First-principles data

Rb5AuO2Te in P4/mmm
functional: DFT (PBEsol)
computed E_g (direct): 1.383 eV

Rb4AuBr2Cl in P2/m, no. 10
functional: RS-DDH
computed E_g (direct): 5.384 eV

GeSn3O8 in Pmmm
functional: GW (G0W0@r2SCAN)
computed E_g (direct): 2.807 eV

In4AlN5 in Imm2, +2.4% uniaxial strain along [010]
functional: B1WC
computed E_g (direct): 0.946 eV

Sc2PbTiO6 in R3, no. 146
functional: vdW-DF3-opt1
computed E_g (direct): 2.668 eV

Ba2Ga2O5 in C2/m, no. 12, lattice fixed to that of Ba2In2O5
functional: HSE06 hybrid DFT
computed E_g (direct): 3.131 eV

Zn2SnGeAs4 in I-4, no. 82
functional: PBEsol0
computed E_g (direct): 1.575 eV

InAl3PAs3 in Pmm2, no. 25, -1% uniaxial strain parallel to [010]
functional: DFT (PBEsol)
computed E_g (direct): 1.185 eV

In2B3N5 in I-4m2, at 2 GPa
functional: TASK
computed E_g (direct): 1.211 eV

wurtzite gallium(III) nitride
functional: N12-SX
computed E_g (direct): 3.448 eV
measured: band gap = 3.45 eV (hexagonal)

CaAu2GeS4 in I222, no. 23
functional: evGW0@r2SCAN
computed E_g (direct): 3.005 eV

indium orthovanadate-III, +1.6% uniaxial strain parallel to [100]
functional: WC
computed E_g (direct): 3.082 eV

NbPtGa in F-43m, no. 216
functional: r2SCAN-L
computed E_g (direct): 0.582 eV

In3Ga2Al2P7 in R3m, no. 160
functional: r2SCAN meta-GGA
computed E_g (direct): 1.449 eV

beta-cristobalite silicon dioxide in I-42d, no. 122, sheared by +1.5% between the [110] and [001] axes
functional: evGW0@r2SCAN
computed E_g (direct): 9.472 eV
measured: unstrained SiO2 (P42/mnm): optical gap = 8.75 eV (single crystal, 290 K, optical absorption threshold)

Ba2CdSeO6 in Fm-3m, no. 225
functional: HSE06 hybrid DFT
computed E_g (direct): 1.804 eV

zinc blende cadmium(II) selenide in F-43m, no. 216
functional: GW (G0W0@PBEsol)
computed E_g (direct): 1.208 eV
measured: band gap = 1.71 eV (zinc blende)

Sb4S3SeTe2 in R3m, no. 160, sheared by +1.8% between the [11-20] and [1-100] axes
functional: HSE06+D3(BJ)
computed E_g (direct): 0.462 eV

AuAlSe2 in I-42d
functional: evGW0@r2SCAN
computed E_g (direct): 1.199 eV

Ag2SnGeTe4 in Fmm2
functional: HSE06 hybrid DFT
remark: doubtful
computed E_g (direct): 0.584 eV

PdSe2 in P21/c, -2% biaxial strain in the (001) plane
functional: HSE06 hybrid DFT
computed E_g (direct): 1.101 eV

Mg2GeO4 in Imma
functional: HSE06 hybrid DFT
computed E_g (direct): 5.072 eV
measured: Mg2GeO4 (spinel, Fd-3m): optical gap = 5.1 eV (film, spectroscopic ellipsometry)

Sc2ZnSnO6 in R3, no. 146, +1% uniaxial strain parallel to [0001]
functional: TASK
computed E_g (direct): 4.724 eV

ordered Si0.5Ge0.5 in Imm2, no. 44, -2.4% (001) biaxial strain
functional: HSE06 hybrid DFT
computed E_g (direct): 1.131 eV
total energy per atom referenced to zero strain: 14.34 meV/atom
⟨σ_∥⟩ (tension positive): -4.199 GPa